Calculated properties

When orthorhombic TmAgSe2 in P212121 is calculated with DFT (r2SCAN), the volume is 24.1 Å³/atom.
When Li5Co3H12 in Im-3m is calculated with DFT (PBE), the volume is 6.8 Å³/atom.
When rhombohedral ZrMnCuBe3 in R3m is calculated with DFT (r2SCAN), the volume is 11.7 Å³/atom.
We ran r2SCAN+rVV10 on rhombohedral Na2MnCl6 in R-3 and found that its volume is 22.6 Å³/atom.
We ran r2SCAN+U+rVV10 on CoWCl5 in R3m and found that its volume is 28.3 Å³/atom.
When tetragonal Hg2CdZnPo4 in I-42m is calculated with r2SCAN+rVV10, the volume is 36.1 Å³/atom.
We ran DFT (r2SCAN) on Sc3OsAl5 in P-62m and found that its volume is 18.2 Å³/atom.
We ran DFT (r2SCAN) on TlCl2 in P42/mnm and found that its volume is 30.7 Å³/atom.
We ran DFT (r2SCAN) on hexagonal BaBe3O4 in P-62c and found that its volume is 10.8 Å³/atom.
When CuCrCl3 in R-3c is calculated with DFT (PBE), the volume is 20.5 Å³/atom.
We ran r2SCAN+U on Tl4Ni7(PO4)6 in Cm and found that its volume is 12.2 Å³/atom. As measured, Tl4Ni7(PO4)6 (Cm) has a volume of 12.13 Å³/atom (diffraction).
When orthorhombic EuPtAl2 in Cmcm is calculated with DFT (r2SCAN), the volume is 21.1 Å³/atom.
When hexagonal Ti5Ni3 in P63/mcm is calculated with DFT (r2SCAN), the volume is 14.4 Å³/atom.
We ran DFT (r2SCAN) on Sr2HfO4 in P21/c and found that its volume is 15.2 Å³/atom.
We ran r2SCAN+U on MnTcO3 in R-3 and found that its volume is 11.2 Å³/atom.
When cubic LaAu2 in Fd-3m is calculated with DFT (PBE), the volume is 23.0 Å³/atom.